Q: What does LDA give for B2NP (P-6m2)?
A: The volume is 12.9 Å³/atom.

Q: What does revTPSS give for hafnium silicate (HfSiO4) (I4_1md) (remark: doubtful: it includes the strain energy of another functional's geometry)?
A: The formation energy is -2.97 eV/atom.
In experiments on HfSiO4 (I41/amd), the formation enthalpy is -2050 kJ/mol, or -3.542 eV/atom (powder, 298 K, drop solution calorimetry).

Q: What does PBEsol give for Fe2GeC4 (Fd-3m) (in the Fe2GeO4 lattice)?
A: The magnetic moment is 0.40 μB/atom.

Q: What does SevenNet-0+D3(BJ) (machine-learned potential) give for ScLuSi2O7 (C2)?
A: The lowest optical phonon at the zone centre (negative if imaginary) is 114.7 cm⁻¹.

Q: What does SCAN give for an atomically thin sheet of Pt2TiS2Se4 (uniaxial strain of +1% parallel to the shortest primitive vector) (remark: doubtful)?
A: The ionization potential is 5.89 eV.

Task: estimate the LDA result for CrVTi4C4 (C2/m).
Answer: formation energy -0.60 eV/atom

Q: What does PBEsol give for RhBaSrO4 (I4mm) (ε_biax = +2.4% in the (001) plane, all other strains zero)?
A: The mean distance to the nearest neighbour is 2.181 Å, the shortest distance from Sr to its first shell of neighbours is 2.592 Å and the longest distance from Sr to its first shell of neighbours is 2.852 Å.

Q: What does GW (G0W0@LDA) give for rock-salt CaS (Fm-3m) (+2% uniaxial strain along [001])?
A: The computed smallest direct gap is 5.109 eV.
Measurements on unstrained CaS (NaCl structure, Fm-3m) find a smallest direct gap of 5.34 eV (2 K, at X).

Q: What does MACE-MPA-0 (machine-learned potential) give for AlGa3N3P (P3m1)?
A: The lowest optical phonon at the zone centre (negative if imaginary) is 78.67 cm⁻¹.

Q: What does MEAM (force field) give for Ni5Mn3 (Im-3m)?
A: The lowest optical phonon at the zone centre (negative if imaginary) is -87.05 cm⁻¹.

Q: What does r²SCAN+D3(BJ) give for BiGaSb2Te6 (R3m) (on the lattice of BiInSb2Te6)?
A: The density of states within about 0.2 eV of the Fermi level is 0.097 states/eV per atom.

Q: What does LDA give for AlInPSb (R3m) (ε_biax = +2% in the (0001) plane, all other strains zero)?
A: The lowest optical phonon at the zone centre (negative if imaginary) is 53.83 cm⁻¹.

Task: estimate the PBE+D3(BJ)+SOC result for trigonal tellurium.
Answer: lowest optical phonon at the zone centre (negative if imaginary) 80.86 cm⁻¹

Q: What does PBE+U give for Co3V4KO12 (R-3)?
A: The lattice constant a is 10.48 Å and the lattice constant c is 6.543 Å.

Task: estimate the PBE result for AlScYN3 (P3m1).
Answer: hole mass (harmonic mean over directions) 0.423 m_e

Task: estimate the LDA result for YScGaN3 (Imm2).
Answer: lowest optical phonon at the zone centre (negative if imaginary) -173.0 cm⁻¹, mean electronic relative permittivity 9.961 and long-wavelength refractive index (mean over directions) 3.156